Calculated properties

CaHg(O2)2 (P21/c, no. 14) | an independent-particle absorption spectrum (r²SCAN, shifted to G0W0's gap) | calculated height of the onset of absorption above the band gap 0.15 eV | birefringence at 589 nm 0.037 | refractive index at 589 nm 2.10
Cu3PO4 (cuprous phosphate) (P-3m1, no. 164) | an independent-particle absorption spectrum (r²SCAN, shifted to HSE06's gap) | calculated height of the onset of absorption above the band gap 0.55 eV | birefringence at 589 nm 0.031 | refractive index at 589 nm 2.31
YAu8Sc7S16 (Pm, no. 6), gap: HSE06, wavelength: 589, thickness: 500 | an independent-particle absorption spectrum (r²SCAN, shifted to HSE06's gap) | calculated height of the onset of absorption above the band gap 0.27 eV | refractive index at 589 nm 3.05 | birefringence at 589 nm 0.402
witherite (BaCO3) (Pnma), gap: HSE06, wavelength: 589, thickness: 500 | an independent-particle absorption spectrum (r²SCAN, shifted to HSE06's gap) | calculated height of the onset of absorption above the band gap 0.90 eV | refractive index at 589 nm 1.65 | birefringence at 589 nm 0.145; vs expt.: refractive index 1.6 (pigment), size of the birefringence 0.148 (witherite, single crystal, at 589 nm)
YSiHBrF3 (P2/m, no. 10) | an independent-particle absorption spectrum (r²SCAN, shifted to HSE06's gap) | calculated height of the onset of absorption above the band gap 0.05 eV | birefringence at 589 nm 0.294 | refractive index at 589 nm 1.76
Ga2Se5 (I4/m, no. 87) | an independent-particle absorption spectrum (r²SCAN, shifted to HSE06's gap) | calculated height of the onset of absorption above the band gap 0.12 eV | birefringence at 589 nm 1.229 | refractive index at 589 nm 3.84
anti-bixbyite trimagnesium dinitride | an independent-particle absorption spectrum (r²SCAN, shifted to G0W0's gap) | calculated height of the onset of absorption above the band gap 0.00 eV | birefringence at 589 nm 0.000 | refractive index at 589 nm 2.15; vs expt.: Mg3N2 (Ia-3): refractive index 2.3 (film, at 886 nm, spectroscopic ellipsometry)
Zn9Ga4Te11 (Pmm2) | an independent-particle absorption spectrum (r²SCAN+rVV10, shifted to HSE06's gap) | calculated height of the onset of absorption above the band gap 0.35 eV | birefringence at 589 nm 0.214 | refractive index at 589 nm 3.44
LiInF2 (I4/mcm, no. 140), gap: HSE06, wavelength: 589, thickness: 500 | an independent-particle absorption spectrum (r²SCAN+rVV10, shifted to HSE06's gap) | calculated height of the onset of absorption above the band gap 0.00 eV | birefringence at 589 nm 1.348
Rb4Hf4Ge3O16 (P1, no. 1), gap: HSE06, wavelength: 420, thickness: 500 | an independent-particle absorption spectrum (r²SCAN, shifted to HSE06's gap) | calculated height of the onset of absorption above the band gap 0.13 eV | refractive index at 420 nm 1.67 | birefringence at 420 nm 0.006
In3Ga9O17 (P63/mmc, no. 194) | an independent-particle absorption spectrum (r²SCAN+rVV10, shifted to HSE06's gap) | calculated height of the onset of absorption above the band gap 0.49 eV | birefringence at 589 nm 0.037 | refractive index at 589 nm 1.99
Ga5As5H5I2BrCl2 (Pmn21, no. 31) | an independent-particle absorption spectrum (r²SCAN, shifted to HSE06's gap) | calculated height of the onset of absorption above the band gap 0.29 eV | birefringence at 589 nm 0.323 | refractive index at 589 nm 2.48